First-principles data

WCrPt2 (#65) | DFT (PBEsol) (remark: not the ground state) | lowest optical phonon frequency at Γ (imaginary shown as negative): 77.96 cm-1
RbTaF6 (R-3m) | r2SCAN meta-GGA (remark: doubtful) | hole effective mass (harmonic mean over directions): 4.656 m_e
BiNbO4 (C2/c) | HSE06 hybrid DFT | calculated lowest direct bandgap: 3.882 eV [experimental value: BiNbO4 (P-1): optical gap 3.36 eV (at an unstated temperature, by diffuse reflectance, on a polycrystal)]
PbHg4S2Se3 (Imm2) | r2SCAN meta-GGA (remark: doubtful: the gap is so narrow that the bands may be inverted) | hole effective mass (harmonic mean over directions): 0.128 m_e
VSi (P213) | DFT (PBEsol) | Poisson's ratio (Voigt–Reuss–Hill average): 0.294 | vL (polycrystal): 7.863 km s⁻¹ | polycrystalline transverse sound velocity: 4.244 km s⁻¹ | Debye characteristic temperature from elastic data: 601.0 K
NbSn2S6 (#148) | RPA@r2SCAN | heat of formation: -0.73 eV per atom
AgSnSb (#156), -0.5% biaxial strain in the (0001) plane | vdW-DF-C09 (remark: doubtful: it relaxed to a cell whose proportions differ from the given one's by over 8%) | volume per atom: 24.9 Å³ per atom
TiFePd2 (#139) | SevenNet-l3i5 (machine-learned potential) | heat of formation: -0.44 eV per atom